DFT results

Calculations on t-sodium thioantimonate with r2SCAN+D3 yield an a of 7.046 Å and a cell length c of 7.233 Å. When it is measured, a = 7.163, c = 7.295 Å (tetragonal, synchrotron powder XRD).
Calculations on cubic BZO with r2SCANh (remark: of the electrons alone, at long wavelengths) yield a refractive index of 2.07 and an optical anisotropy Δn of 0.000.
Calculations on PrAlO3 (space group R-3c) with LDA yield a bulk modulus K of 215 GPa.
Calculations on monoclinic copper diphosphide (CuP2) (space group P21/c) with r2SCANh yield an a of 5.770 Å, a b-axis length of 4.791 Å, a cell length c of 7.513 Å and a lattice parameter β of 112.46 deg. In the lab, it shows a = 5.8, b = 4.806, c = 7.526 Å (X-ray diffraction, on the paper's own axes).
With PBE, we obtain for A15 Ti3Ir (space group Pm-3n) an E_form of -0.6 eV atom⁻¹.
Calculations on Fe2BP3O12 (space group P63/m) with revPBE+D3 (remark: D3 may have made this false) yield a spin moment per Fe atom of 3.77 Bohr magnetons.
With r2SCAN+D4, we obtain for B2 TiCo (space group Pm-3m) a C33 of 281 GPa, a C44 of 92.4 GPa and a C66 of 92.4 GPa. As measured, TiCo (Pm-3m) has a C44 of 68 GPa (rectangular parallelepiped resonance).
Calculations on beta-pyrochlore Os2KO6 with vdW-DF3-opt2 yield a theoretical band gap of 0.0 eV. As measured, it has a band gap of 0 eV (a metal, no gap).
Calculations on CaAl4O7 (space group C2/c) with revTPSS yield an E_form of -3.1 eV atom⁻¹. In experiments on CaAl4O7 (C2/c), the formation enthalpy is -4023 kJ/mol (monoclinic).
Calculations on covellite CuS (space group P63/mmc) with optB88-vdW (remark: without LO-TO splitting) yield a highest-frequency Γ mode without LO–TO splitting of 418 1/cm. As measured, CuS (P63/mmc) has a highest zone-centre phonon of 475 cm⁻¹ (film, Raman spectroscopy).
Calculations on monoclinic calcium metavanadate (CaV2O6) (space group C2/m) with vdW-DF2 yield a cell volume per atom of 15 A^3/atom.
With optB86b-vdW, we obtain for tetragonal pentavanadium trisilicide a cell volume per atom of 13 A^3/atom. Experimentally, it has a volume of 13.21 Å³/atom (diffraction).